Formula; Space group; Method; Result; experimental value
TaTiC2 (tantalum titanium carbide); P-6m2; DFT (r2SCAN); N(E) within ~0.4 eV of EF 0.307 states/eV per atom; -
Ca2Co4B4ON; Cmmm; TASK; N(E) within ~0.4 eV of EF 0.467 states/eV per atom; -
L12 Fe3Ge; -; DFT-PBEsol; "N(E) within ~0.4 eV of EF 0.924 states/eV per atom; near-EF spin polarization -52.07 %; largest single-site spin moment (m_max) 2.142 μ_B"; ordered moment 2.2 μB (for Fe, by magnetisation measurements)
La3Y2LuSe3S3; Cm; DFT (r2SCAN); "N(E) within ~0.4 eV of EF 0.438 states/eV per atom; ω_max(Γ) of the simulation cell 294.0 cm-1; mixing energy relative to LaYSeS and LaLuSeS in the R3m structure 1.364 meV/atom"; -